Simulation summary

When Cd5S3Se2 (space group I-4m2) (uniaxially strained by +2% along [001]) is calculated with LDA, the mean atomic volume is 24.9 Å3/atom. As measured, Zr2CS (P63/mmc) has a volume of 15.12 Å³/atom (diffraction). When zirconium carbosulfide MAX phase is calculated with MACE-MPA-0 (machine-learned potential), the mean atomic volume is 15.5 Å3/atom. We ran r2SCAN+D3(BJ) on SnGaAlI6 (space group R3) and found that its mean atomic volume is 41.0 Å3/atom. We ran MS-B86bl on Al3Ti2 (space group P4/m) and found that its mean atomic volume is 16.2 Å3/atom. We ran LDA on K3AuI2 (space group I4/mmm) and found that its mean atomic volume is 37.5 Å3/atom. We ran LDA on antiperovskite SnSr3O (space group Pm-3m) and found that its mean atomic volume is 25.6 Å3/atom. When ZnCdMg2O4 (space group P-4m2) is calculated with GGA-PBEsol, the mean atomic volume is 12.8 Å3/atom. When MgCu2SiOTe3 (space group Cm) is calculated with GGA-PBEsol, the mean atomic volume is 21.8 Å3/atom. Measurements on unstrained Cu2ZnSnS4 (I-4) find a volume of 20.02 Å³/atom (293 K, diffraction). When Cu2ZnSnS4 (space group I-42m) (+3% uniaxial strain along [100]) is calculated with PET-OMat-S (machine-learned potential), the mean atomic volume is 20.5 Å3/atom. When BaCdAu2Ga (space group I-4m2) is calculated with LDA, the mean atomic volume is 23.1 Å3/atom. We ran PET-OMat-S (machine-learned potential) on ZnCd3Se2Te2 (space group R3m) and found that its mean atomic volume is 31.4 Å3/atom. When rock salt chromium monocarbide (ε_biax = +0.8% in the (110) plane) is calculated with optB88-vdW, the mean atomic volume is 8.8 Å3/atom. When zinc blende magnesium selenide (space group F-43m) (ε_biax = +1.2% in the (111) plane) is calculated with r²SCAN, the mean atomic volume is 26.7 Å3/atom. When Mg2Pb2SnS5 (space group R3m) (-2.4% uniaxial strain along [0001]) is calculated with vdW-DF-C09, the mean atomic volume is 22.4 Å3/atom. We ran r²SCAN on Al2B3N5 (space group I-4m2) (ε_biax = +2% in the (100) plane) and found that its mean atomic volume is 7.8 Å3/atom. When 2H-NbS2 (space group P63/mmc) (+1.2% biaxial strain in the (0001) plane) is calculated with BEEF-vdW, the mean atomic volume is 21.3 Å3/atom. When RuHf2 (space group P-3m1) is calculated with r2SCAN-L, the mean atomic volume is 18.4 Å3/atom. When Au2Al2Se3S (space group Pm) is calculated with r2SCAN+D3(BJ), the mean atomic volume is 24.6 Å3/atom. When PbPt4Ti4Si3 (space group I-42m) is calculated with GGA-PBEsol, the mean atomic volume is 17.5 Å3/atom. We ran HSE on Cs2AgBiBr6 (CABB) (space group Fm-3m) and found that its mean atomic volume is 37.2 Å3/atom. When Ru2NbHfN4 (space group P3m1) is calculated with GGA-PBEsol, the mean atomic volume is 12.2 Å3/atom. When BaSbO3 (space group R3) is calculated with MACE-MPA-0 (machine-learned potential), the mean atomic volume is 17.8 Å3/atom. We ran GGA-PBEsol on PbSnS4 (space group P21/c) and found that its mean atomic volume is 25.9 Å3/atom. When GaKSbH (space group R3m) is calculated with MACE-MPA-0+D3(BJ) (machine-learned potential), the mean atomic volume is 24.4 Å3/atom. We ran r²SCAN on GaZnPdRh (space group Cmm2) and found that its mean atomic volume is 13.8 Å3/atom. We ran MS-PBEl on SrAs2Se3S (space group P1) and found that its mean atomic volume is 30.7 Å3/atom. When MgHfCuIn (space group Imm2) is calculated with BEEF-vdW, the mean atomic volume is 19.4 Å3/atom. We ran r²SCAN on LaAgSi (space group I41md) and found that its mean atomic volume is 23.8 Å3/atom. We ran GGA-PBEsol on Au2HfMg (space group Fm-3m) and found that its mean atomic volume is 18.1 Å3/atom. We ran optB86b-vdW on TiNiCuAl (space group F-43m) (+0.5% biaxial strain in the (001) plane) and found that its mean atomic volume is 13.0 Å3/atom. When InB4PAs4 (space group I-4) is calculated with PET-OMAD-S (machine-learned potential), the mean atomic volume is 15.3 Å3/atom. Measurements on TeO3 (R-3c) find a volume of 11.35 Å³/atom (diffraction). When TeO3 (tellurium trioxide) (space group Pnma) is calculated with HSE12s+SOC, the mean atomic volume is 11.5 Å3/atom.